Calculated properties

We ran r2SCAN meta-GGA on UNi₄As₂ [P4₂/mnm] and found that its total magnetic moment per atom is 0.00 μB per atom.
We ran r2SCAN+rVV10 on In₇Ga₅S₁₈ [Cm] and found that its bulk modulus is 40 GPa.
We ran HSE06 hybrid DFT on Be4Si3BC3N [R3m] and found that its calculated electronic band gap is 1.35 eV.
We ran r2SCAN meta-GGA on NiPt [P2/m] and found that its bulk modulus is 221 GPa.
When perovskite YTiO₃ is calculated with r2SCAN meta-GGA, the atomic volume is 11.5 Å³ per atom. When it is measured, the volume is 11.47 Å³/atom (127 K, diffraction).
When Hg2Mo3I7Br [P-1] is calculated with r2SCAN+rVV10, the crystal density is 6.31 g/cm3, the formation energy ΔEcp relative to the most competing phases is 32 meV/atom and the cohesive energy is 2.80 eV/atom.
When Zn5Ge4Ta2O18 [R-3] is calculated with r2SCANh, the atomic volume is 10.3 Å³ per atom.
When CuGe3Se4 [R-3m] is calculated with r2SCAN+rVV10, the shear modulus is 17 GPa and the Young modulus is 44 GPa.
When Ca₁₆La₇AlSb₈O₄₈ [P1] is calculated with r2SCANh, the atomic volume is 13.7 Å³ per atom.
We ran r2SCAN+rVV10 on Sr₄AsTe₂Br [I4/mmm] and found that its ΔEf is -1.93 eV/atom.
When the (210) surface of LiCaAs [Pnma] is calculated with r2SCAN+rVV10, the ionisation energy is 4.29 eV.
We ran r2SCANh on Li₆Cu₄Be₅HfSn₄S₂₀ [I-4] and found that its total magnetic moment per atom is 0.00 μB per atom.
We ran r2SCAN meta-GGA on a Cu₂MgZrO₄(11-1) slab [P2/m] (on: cation) and found that its CO adsorption energy (ΔE_ads) at a cationic metal or metalloid center is -0.57 eV, its H₂O adsorption energy (ΔE_ads) at a cationic metal or metalloid center is -1.01 eV and its ΔΔE_ads(CO − H₂O) at a metal/metalloid ion site is 0.44 eV.
We ran r2SCAN meta-GGA on the (110) facet of Ba₃O₂(O₂) [I4/mmm] and found that its surface formation energy is 0.45 J/m^2.
We ran r2SCAN meta-GGA on an YNbN₂(10-10) slab [P6₃/mmc] and found that its E_vac − EF is 2.86 eV.
We ran r2SCAN meta-GGA on Cu₃AsSeS₃ [Cm] and found that its atomic volume is 18.9 Å³ per atom.
When TlPaO₃ [Pm-3m] is calculated with r2SCAN+rVV10, the atomic volume is 16.6 Å³ per atom.
We ran r2SCAN+U+rVV10 on Cu₂Si₂O₅ [P2/c] and found that its total magnetic moment per atom is 0.00 μB per atom.
We ran HSE06 hybrid DFT on Ce7Y2Pt2Pa2O24 [Cm] and found that its calculated minimum direct band gap is 2.24 eV.
We ran r2SCAN meta-GGA on PaV₃₁C₃₁H [C2/m] and found that its atomic volume is 9.2 Å³ per atom.
When CsTh2Sb3 [P21/m] is calculated with r2SCAN+rVV10, the crystal density is 7.09 g/cm3 and the cohesive energy is 4.53 eV/atom.
We ran HSE06 hybrid DFT on BaTmCuS₃ [P2₁/m] (remark: 4f levels left out) and found that its calculated minimum direct band gap is 1.69 eV and its bandgap calculated with spin–orbit coupling (SOC) is 1.68 eV.
We ran r2SCAN meta-GGA on Li₆Zn₆V₅SbO₂₄ [P1] and found that its ΔEf is -2.21 eV/atom.
We ran r2SCAN+U on CaCu₂O₃ [Pmmn] and found that its calculated minimum direct band gap is 1.90 eV.
We ran r2SCAN meta-GGA on Fe24TeS47 [Pm] and found that its atomic volume is 13.7 Å³ per atom.
When Ni₈OSe₁₅ [Cm] is calculated with r2SCAN meta-GGA, the crystal density is 6.34 g/cm3, the formation energy ΔEcp relative to the most competing phases is 70 meV/atom and the cohesive energy is 3.56 eV/atom.
When NaMn₂FeO₆ [C2/m] is calculated with PBE0, the atomic volume is 12.3 Å³ per atom.
We ran r2SCAN meta-GGA on Na₂Zr₉O₆N₆ [C2/m] and found that its crystal density is 5.91 g/cm3, its formation energy ΔEcp relative to the most competing phases is 68 meV/atom, its cohesive energy is 6.73 eV/atom and its electronic density of states at the Fermi level N(EF) is 0.32 per eV per atom.
When RuSbS [P1] (no spin) is calculated with r2SCAN+rVV10, the crystal density is 7.31 g/cm3, the cohesive energy is 4.40 eV/atom and the electronic density of states at the Fermi level N(EF) is 0.096 per eV per atom. In experiments on RuSbS (arsenopyrite type, P21/c), the density is 7.76 g/cm³ (298 K, X-ray density).
When HfPt4 [I4/m] is calculated with r2SCAN meta-GGA, the crystal density is 19.75 g/cm3, the cohesive energy is 6.60 eV/atom and the electronic density of states at the Fermi level N(EF) is 0.953 per eV per atom.
We ran r2SCAN meta-GGA on Mo₂BC (molybdenum borocarbide) [Cmcm] and found that its bulk modulus is 333 GPa.
When Li₁₅CuAl₁₆O₃₂ [P3m1] is calculated with HSE06 hybrid DFT, the crystal density is 3.51 g/cm3 and the formation energy ΔEcp relative to the most competing phases is 30 meV/atom.